Benchmark for C2H4K2N2O5 (P21/c)

Volume: calculated: r²SCAN+rVV10 11.4 Å³/atom | expt.: 11.82 Å³/atom (150 K, diffraction)